According to PET-OMat-S (machine-learned potential), monoclinic Ge1 Si4 Sn1 (No. 8) has a mean atomic volume of 23.1 A^3/atom.
At the LDA (VWN) level, tetragonal Hf1 P2 (No. 129) shows a N(E) within ~0.2 eV of EF of 0.314 states/eV per atom.
At the r2SCAN level, hexagonal Bi1 P1 Sc2 (No. 194) (at 2 GPa) shows a relative volume change of -2.395 %.
According to PBEsol, monoclinic Br2 Cd1 O2 Pb1 Sr1 (No. 8) has a static dielectric constant ε0 of 14.4.
According to MS-PBEl, Pb2SiGe3 (P3m1) has a calculated energy band gap of 0.00 eV.
At the HSE06 level, tetragonal Al1 B3 N4 (No. 115) (-1.5% axial strain in the [110] direction) shows a calculated min. direct gap of 4.920 eV.
At the r2SCAN level, orthorhombic Cu2 Mg1 Se4 Si1 (No. 31) (remark: without LO-TO splitting) shows a top zone-centre optical mode of 415 cm-1.
At the MACE-MPA-0 (machine-learned potential) level, tetragonal Au2 Pt1 Y1 (No. 139) shows a formation energy per atom of -0.78 eV/atom.
Measurements on Hg1 O2 (Pbca) at ambient pressure find a volume of 14.62 Å³/atom (diffraction). According to r2SCAN, cubic Hg1 O2 (No. 205) (at 10 GPa) has a mean atomic volume of 12.7 A^3/atom.
Measurements on unstrained Sb (rhombohedral beta-antimony, R-3m) find a highest zone-centre phonon of 150.1 cm⁻¹ (Raman microscopy). According to PET-OMAD-S (machine-learned potential), rhombohedral Sb (No. 166) (under biaxial strain of -1.5% in the (10-10) plane) (remark: without LO-TO splitting) has a top zone-centre optical mode of 130 cm-1.
At the r2SCAN level, monoclinic Bi1 O5 Sb1 Si1 (No. 8) shows a formation energy per atom of -1.96 eV/atom.
At the r2SCAN level, rhombohedral Ag1 La1 O3 (No. 167) (fixed LaCuO3 cell) (remark: without LO-TO splitting) shows a top zone-centre optical mode of 800 cm-1.
At the WC level, tetragonal Co1 Ir1 W2 (No. 123) shows a N(E) within ~0.2 eV of EF of 0.606 states/eV per atom and an average Fermi velocity of 5.028 10⁵ m/s.
According to PBEsol, rhombohedral H6 Lu1 Rh1 (No. 166) has a bulk modulus K of 90 GPa.
Experimentally, La2O3 (Ia-3) has a volume of 18.62 Å³/atom (diffraction). At the optB88-vdW level, hexagonal La2O3 (P-3m1) shows a mean atomic volume of 16.5 A^3/atom.
At the MACE-MPA-0 (machine-learned potential) level, La2NiGa (P4/mmm) shows a lowest zone-center optical phonon frequency (negative if imaginary) of 46.36 cm-1.
At the HSE06 level, orthorhombic Al4 V3 (No. 71) shows a calculated energy band gap of 0.00 eV.
According to PET-OMat-S+D3(BJ) (machine-learned potential), monoclinic Mo2 O8 Zr1 (No. 12) (+1.12% shear, axes [100] and [010]) has an energy difference ΔE with respect to the unstrained lattice of 0.263 meV atom⁻¹ and a shearing stress of 0.496 GPa.
According to HSE06, cubic Al2 Pd1 (No. 225) has a mean atomic volume of 17.1 A^3/atom.
At the PET-OMat-S (machine-learned potential) level, hexagonal MnCoGe shows a lowest zone-center optical phonon frequency (negative if imaginary) of 109.5 cm-1.
According to mBEEF, tetragonal Fe2 Pd1 Pt1 (No. 123) has a N(E) within ~0.4 eV of EF of 0.631 states/eV per atom, a spin polarisation near the Fermi level of -56.76 % and a largest local magnetic moment (spin contribution) of 3.218 μ_B.
At the PBEsol level, hexagonal C1 Hf1 N1 Zr1 (No. 187) shows a C33 of 530.2 GPa, a C44 of 119.1 GPa, a ν_VRH of 0.247, a longitudinal sound speed in the polycrystalline material of 6.642 km s⁻¹, a transverse wave speed cT in a polycrystalline solid of 3.848 km s⁻¹ and a θD from the mean sound velocity of 554.3 K.
According to WC, tetragonal Br2 Li1 Rb1 (No. 129) has an electron band mass of 0.36 m₀.
According to MACE-MPA-0 (machine-learned potential), tetragonal Cu2 Mo1 Ni1 (No. 123) (remark: doubtful: it relaxed to a cell whose proportions differ from the given one's by over 8%) has a mean atomic volume of 12.9 A^3/atom.
According to SOGGA, orthorhombic Au1 Hf1 Zn2 (No. 71) has a mean atomic volume of 15.7 A^3/atom.
According to BEEF-vdW, rhombohedral Al1 Pd1 Y4 Zn2 (No. 166) has a N(E) within ~0.2 eV of EF of 0.671 states/eV per atom.
According to PBEsol, orthorhombic Ca2 Ni1 Pd1 (No. 71) has a N(E) within ~0.4 eV of EF of 0.463 states/eV per atom.
According to optPBE-vdW, cubic Rh1 Sb1 Zr1 (No. 216) has a mean atomic volume of 21.3 A^3/atom.
At the PBEsol level, monoclinic As2 W1 (No. 12) (under biaxial strain of -0.5% in the (001) plane) shows a N(E) within ~0.2 eV of EF of 0.377 states/eV per atom, an energy difference ΔE with respect to the unstrained lattice of 0.817 meV atom⁻¹ and a mean in-plane stress (negative in compression) of -1.575 GPa.
At the r2SCAN level, Y4AgGa (P4/mmm) shows a N(E) within ~0.2 eV of EF of 1.190 states/eV per atom, an intraband plasma frequency ωp (isotropic average) of 2.787 eV, a ħω_p,ab of 3.091 eV, a c-axis Drude plasma frequency of 2.048 eV, a bulk resistivity × MFP, directional mean of 18.39 10⁻¹⁶ Ω m² and an in-plane ρλ product of 15.30 10⁻¹⁶ Ω m².
At the PBEsol level, monoclinic N3 Nb5 Ta1 (No. 8) shows a N(E) within ~0.2 eV of EF of 0.384 states/eV per atom, a polycrystalline shear modulus in the Voigt-Reuss-Hill approximation of 142.0 GPa, a Hill Young's modulus EH of 364.6 GPa, a ν_VRH of 0.284, a longitudinal sound speed in the polycrystalline material of 6.992 km s⁻¹ and a transverse wave speed cT in a polycrystalline solid of 3.841 km s⁻¹.
According to r2SCAN+D3(BJ), monoclinic Hf1 Se2 Te2 Ti1 (No. 6) (under biaxial strain of +1% in the (100) plane) has a d_max from Te to its first coordination shell of 2.885 Å and a strain perpendicular to the (100) plane of -0.574 %.